DFT results

| Crystal | Symmetry | System | experiment | Theory | Result |
|---|---|---|---|---|---|
| FeNi₂Pt | No. 10 | - | - | LAK | near-Fermi-level density of states (DOS, window half-width ≈ 0.2 eV) 0.600 states/eV per atom; average Fermi velocity 4.030 10⁵ m/s; spin polarisation near the Fermi level -57.65 %; largest on-site spin moment 3.221 μ_B |
| cubic strontium tin oxide | - | - | SrSnO3 (orthorhombic, Pnma): density 6.56 g/cm³ (powder, X-ray density) | r²SCAN | D_calc 6.278 g/cm³; average nearest-neighbour interatomic distance 2.202 Å; unit cell dimension a 4.067 Å; average Sn-site bond length (6 nearest neighbors) 2.033 Å |
| Ba₂O₆SnTi | No. 123 | (001)-plane biaxial strain: +0.75% | - | GGA-PBE | cell volume per atom 14.0 Å³/atom |
| GeHfO₈Si₂ | No. 21 | - | - | HSE06@PBE | calculated energy gap 5.52 eV |
| Cr₅FeSe₃Te₃ | No. 156 | - | - | PET-OMat-S (machine-learned potential) | formation energy from the elements -0.11 eV per atom |
| CdHgZn2S4 | P3m1 | - | - | GGA-PBEsol | me* 0.09 m_e |
| caesium nickel chloride (CsNiCl₃) | No. 194 | +2.4% uniaxial deformation along [0001] | unstrained CsNiCl3 (P63/mmc): optical gap 3.51 eV (powder, diffuse reflectance) | r²SCAN | calculated energy gap 2.30 eV |
| LiMoO₈P₂ | No. 143 | - | - | GGA-PBE | cell volume per atom 15.8 Å³/atom |
| Fe₂Se₄Zn | No. 227 | FM ordering | - | GGA-PBEsol | largest on-site spin moment 0.953 μ_B |
| Hf3ZrO8 | P1 | - | - | r²SCAN | me* 1.55 m_e |
| scandium orthotantalate (ScTaO₄) | No. 7 | under 3 GPa | - | GGA-PBEsol | maximum first-shell bond length around scandium 2.222 Å; relative volume change -1.735 % |
| yttrium orthoscandate (YScO₃) | No. 156 | - | YScO3 (amorphous): band gap 6.0 eV (film) | PBE0 | calculated energy gap 6.01 eV |